Calculated properties

DFT (r2SCAN) run on Ba2 Cu4 Ni1 Sr3 (space group Cmcm) finished: bulk modulus = 24 GPa
DFT (r2SCAN) run on TaNbIr (space group Cmmm) finished: bulk modulus = 262 GPa
hybrid DFT (HSE06) run on In1 Te1 (space group R3̄m) finished: calculated least direct gap = 0.96 eV, calculated band gap with spin-orbit coupling = 0.84 eV; vs experimental value: In1 Te1 (I4/mcm): band gap = 0.22 eV (polycrystal, optical absorption)
the study of doping limits (r²SCAN+rVV10, against HSE06's band edges) run on SrCaSi (space group Pnma) finished: p-type doping limit above the valence-band top = -0.29 eV, n-type doping limit below the conduction-band bottom = -0.77 eV
DFT (r2SCAN) run on Ca2 Hf2 N3 (space group R3̄m) finished: formation energy = -1.54 eV per atom
DFT (r2SCAN) run on Ca3 Cu1 Ga2 P3 S1 (space group R3m) finished: density = 3.60 g/cm³, energy above competing phases = 12 meV/atom, cohesive energy = 4.08 eV/atom
DFT (r2SCAN) run on O8 Sc1 Tl1 W2 (space group P2/c) finished: magnetic moment = 0.00 μB per atom
r²SCAN+rVV10 run on Cl6 Mg1 Rb4 (space group R3̄c) finished: magnetic moment = 0.00 μB per atom
r²SCAN+rVV10 run on Ag33 Sr20 (space group C2/m) finished: formation energy = -0.23 eV per atom
r²SCAN+rVV10 run on Cl3 Ga1 (space group R3̄) finished: calculated least direct gap = 4.45 eV
DFT (r2SCAN) run on Co2 Pt9 (space group P3̄m1) finished: magnetic moment = 0.00 μB per atom
r²SCAN+rVV10 run on Ga2 Mo1 O6 (space group P4₂/mnm), (110)-oriented surface finished: semilocal ionisation energy = 7.82 eV, semilocal electron affinity = 6.82 eV